{"compound": "ordered In0.75Ga0.25", "space_group": "Pm-3m", "system": "fixed In3Sn cell", "method": "DFT (PBEsol)", "computed band gap [eV]": 0.00}
{"compound": "CoNiGeSi3", "space_group": "R3m", "method": "r2SCAN meta-GGA", "remark": "without LO-TO splitting", "highest optical phonon frequency at Γ [cm-1]": 384}
{"compound": "Mg2TiAl", "space_group": "P4/mmm", "method": "MACE-MPA-0 (machine-learned potential)", "formation energy per atom [eV/atom]": -0.06}
{"compound": "In3BAsSb3", "space_group": "R3m", "method": "MACE-MPA-0 (machine-learned potential)", "formation energy per atom [eV/atom]": 0.15}
{"compound": "Zr2VSi2Ge", "space_group": "Cmmm", "method": "r2SCAN meta-GGA", "formation energy per atom [eV/atom]": -0.42}
{"compound": "Rb2Na4Ag2SO3", "space_group": "Pm", "method": "r2SCAN meta-GGA", "formation energy per atom [eV/atom]": -1.06}
{"compound": "Re3S3Se2Te", "space_group": "Cm", "method": "HSE06+D3(BJ)", "formation energy per atom [eV/atom]": -0.33}
{"compound": "ScAlPAs", "space_group": "P-4m2", "method": "PET-OMAD-S (machine-learned potential)", "volume [Å^3/atom]": 24.0}
{"compound": "rock-salt CsF", "space_group": "Fm-3m", "system": "-0.8% uniaxial strain along [001]", "method": "DFT-LDA", "average electron effective mass [mₑ]": 0.40}
{"compound": "AgCNS", "space_group": "Pnnm", "system": "(001) plane strained biaxially by -1.5%", "method": "MACE-MPA-0 (machine-learned potential)", "remark": "without LO-TO splitting", "highest optical phonon frequency at Γ [cm-1]": 2144, "lab value": "unstrained AgCNS (C2/c): highest zone-centre phonon 2150 cm⁻¹ (powder, Raman)"}
{"compound": "FeSb2", "space_group": "I4/mcm", "method": "SCAN", "net magnetization [Bohr magnetons per atom]": 0.87}
{"compound": "PbSbO2Br", "space_group": "Cmcm", "method": "r2SCAN meta-GGA", "volume [Å^3/atom]": 20.2}
{"compound": "GaAl2N3", "space_group": "P4/nmm", "system": "at a pressure of 20 GPa", "method": "HSE06+BSE", "refractive index at 589 nm including excitonic effects": 2.280, "lab value": "GaAl2N3 (alloy, P63mc): refractive index 2.174 (film, in the basal plane, prism coupling at 632.8 nm)"}
{"compound": "TaV5W2", "space_group": "I4/mmm", "method": "HSE06 hybrid DFT", "near-Fermi-level density of states (DOS, window half-width ≈ 0.2 eV) [states/eV per atom]": 1.042}
{"compound": "Na2RbPS4", "space_group": "I-42m", "method": "DFT (PBEsol)", "average electron effective mass [mₑ]": 0.72}
{"compound": "ordered Ga0.2In0.8P0.4As0.6", "space_group": "Imm2", "method": "DFT (PBEsol)", "volume [Å^3/atom]": 25.9}
{"compound": "MgZr3N4", "space_group": "I4/mmm", "method": "r2SCAN meta-GGA", "formation energy per atom [eV/atom]": -1.80}
{"compound": "BaBeSnO4", "space_group": "Cm", "method": "HSE06+BSE", "ground-state direct-exciton binding energy [eV]": 0.672, "refractive index at 589 nm including excitonic effects": 1.936}
{"compound": "L12 TiAl3", "space_group": "Pm-3m", "method": "vdW-DF3-opt2", "near-Fermi-level density of states (DOS, window half-width ≈ 0.2 eV) [states/eV per atom]": 0.605, "mean Fermi speed [10⁵ m/s]": 4.991}
{"compound": "Nb4N2PAs", "space_group": "P-6m2", "method": "r2SCAN meta-GGA", "volume [Å^3/atom]": 13.8}
{"compound": "YHfB4", "space_group": "P6/mmm", "system": "2 + 2 superlattice", "method": "r2SCAN meta-GGA", "resistivity ρ at 300 K [micro-ohm cm]": 14.0}
{"compound": "V2In", "space_group": "I4/mmm", "method": "HISS", "volume [Å^3/atom]": 15.5}
{"compound": "TaMoCN", "space_group": "Pmn21", "method": "rev-vdW-DF2", "near-Fermi-level density of states (DOS, window half-width ≈ 0.2 eV) [states/eV per atom]": 0.390}
{"compound": "ScGeSbTe4", "space_group": "R3m", "method": "rVV10", "bulk elastic modulus [GPa]": 35}
{"compound": "RbMg3ZnPAs2", "space_group": "Pmm2", "method": "vdW-DF3-opt1", "computed band gap [eV]": 1.06}
{"compound": "CeAu2In", "space_group": "Fm-3m", "method": "PBEsol+SOC", "remark": "doubtful: the average over energy may be far from the value at the Fermi level itself, and can even change the other way", "near-Fermi-level density of states (DOS, window half-width ≈ 0.2 eV) [states/eV per atom]": 1.589}
{"compound": "KTlS3", "space_group": "Cmc21", "method": "mTASK", "average electron effective mass [mₑ]": 0.46}
{"compound": "ordered SnS0.375Se0.125Te0.5", "space_group": "R-3m", "method": "DFT (PBEsol)", "elastic stiffness constant C44 [GPa]": 50.13, "Poisson's ratio νH in the Hill approximation": 0.259, "vL (polycrystal) [km s⁻¹]": 3.906, "transverse sound velocity vt of the polycrystalline aggregate [km s⁻¹]": 2.227, "Debye temperature derived from elastic moduli [K]": 244.3}
{"compound": "LaScGa2", "space_group": "P4/mmm", "method": "r2SCAN meta-GGA", "near-Fermi-level density of states (DOS, window half-width ≈ 0.2 eV) [states/eV per atom]": 0.560, "mean Fermi speed [10⁵ m/s]": 4.108}
{"compound": "Al7PSb6", "space_group": "I-4m2", "method": "r2SCAN meta-GGA", "formation energy per atom [eV/atom]": -0.30}
{"compound": "B4Al3NP6", "space_group": "R3m", "method": "r2SCAN meta-GGA", "formation energy per atom [eV/atom]": -0.43}
{"compound": "SrLaZn2Sb2", "space_group": "P-3m1", "method": "r2SCAN meta-GGA", "mass per unit volume [g/cc]": 6.099, "nearest-neighbor distance averaged over all atoms [Å]": 2.875, "a-axis lattice constant [Å]": 4.443, "c-axis lattice parameter [Å]": 9.569, "mean distance between the zinc site and the 3 closest atoms [Å]": 2.685}